Calculated properties

formula & space group & case & observed & functional & remark & result \\
\hline
In2SeS & P3m1 & - & - & DFT (LDA) & doubtful: it includes the strain energy of another functional's geometry & formation energy -0.55 eV per atom \\
Hf$_3$Mn$_2$Ga$_3$ & P6$_3$/mcm & - & - & DFT-PBE & - & lattice constant a 7.741 Å; lattice constant c 5.220 Å \\
Ta4RuS8 & P-3m1 & -1.5% biaxial strain in the (0001) plane & - & revPBE & - & density of states within about 0.4 eV of the Fermi level 0.516 states/eV per atom \\
C$_2$Si & P3m1 & - & - & DFT-PBEsol & - & volume 8.9 Å³ per atom \\
NbW & Pm$\bar{3}$m & - & - & DFT-r2SCAN & - & bulk modulus 243 GPa \\
Hf$_3$ZrO$_8$ & P4/mmm & - & - & DFT-PBE & - & lattice constant a 3.608 Å; lattice constant c 10.20 Å; density 9.435 g/cm³; mean distance to the nearest neighbour 2.208 Å \\
B2 ScAl & - & - & - & DFT-PBEsol & - & density of states within about 0.2 eV of the Fermi level 0.407 states/eV per atom; mean Fermi velocity 4.496 10⁵ m/s \\
lithium hafnate & C2/m & +3% biaxial strain in the (001) plane & - & PET-OMAD-S (machine-learned potential) & - & volume 11.0 Å³ per atom \\
SnPb2CGe2 & I-4m2 & - & - & AM05 & doubtful: it includes the strain energy of another functional's geometry & formation energy 0.71 eV per atom \\
delta-molybdenum mononitride & P6$_3$mc & - & volume = 10.01 Å³/atom (diffraction) & PET-OMat-S (machine-learned potential) & - & volume 10.1 Å³ per atom \\
NaCoCl$_3$ & Cmcm & +0.8% biaxial strain in the (001) plane & - & MACE-MPA-0 (machine-learned potential) & - & energy relative to the unstrained cell 0.580 meV/atom; mean in-plane stress, positive in tension 0.548 GPa \\
HfNb$_2$N$_3$ & I4/mmm & +1% biaxial strain in the (110) plane & - & DFT-r2SCAN & - & density of states within about 0.2 eV of the Fermi level 0.307 states/eV per atom; energy relative to the unstrained cell 4.559 meV/atom; mean in-plane stress, positive in tension 6.372 GPa \\
InGa$_3$N$_4$ & Cm & -1% biaxial strain in the (100) plane & - & DFT-PBE & - & volume 12.6 Å³ per atom \\
AgNiAu$_2$ & Pmm2 & at 16 GPa & - & DFT-PBEsol & - & volume 14.2 Å³ per atom \\
GaIn$_5$N$_6$ & P3m1 & - & - & PET-MAD-S 1.6 (machine-learned potential) & - & volume 14.9 Å³ per atom \\
TiSe2 & - & sheet, +2% biaxial strain in its plane & - & PET-OMAD-S (machine-learned potential) & - & energy relative to the unstrained cell 5.657 meV/atom; mean in-plane stress, positive in tension 1.267 N/m \\
Mg2STe & P3m1 & - & - & DFT-PBEsol & - & elastic constant C33 67.72 GPa; elastic constant C44 10.65 GPa; Poisson's ratio (Hill average) 0.363; longitudinal speed of sound in a polycrystal 4.435 km/s; transverse speed of sound in a polycrystal 2.058 km/s; elastic Debye temperature 228.6 K \\
Mg$_3$ZnO$_4$ & Pm$\bar{3}$m & +1.5% shear strain between [001] and [110] & - & DFT-PBEsol & doubtful & hole mass (harmonic mean over directions) 0.941 m_e \\
Ag2Se & Pn-3m & - & Ag2Se (P212121): Debye temperature = 141 K (298 K) & DFT-PBE & - & Poisson's ratio (Hill average) 0.489; longitudinal speed of sound in a polycrystal 2.637 km/s; transverse speed of sound in a polycrystal 0.387 km/s; elastic Debye temperature 41.61 K \\
CdHgTe$_2$ & P$\bar{4}$m2 & - & - & DFT-PBE & - & formation energy -0.31 eV per atom \\
potassium tetrafluorogallate & I$\bar{4}$m2 & - & - & PET-MAD-S 1.6+D3(BJ) (machine-learned potential) & - & formation energy -2.94 eV per atom \\
InGa$_4$BN$_6$ & P3m1 & - & - & GFN1-xTB (tight binding) & - & volume 12.2 Å³ per atom \\
Ba$_2$ZrTiO$_6$ & P4mm & started as Cm & - & DFT-PBEsol & - & formation energy -3.31 eV per atom \\
Li$_8$SiGeO$_8$ & Amm2 & -0.5% uniaxial strain along [010] & - & DFT-PBE & - & longest distance from Ge to its first shell of neighbours 1.792 Å; mean transverse strain 0.118 % \\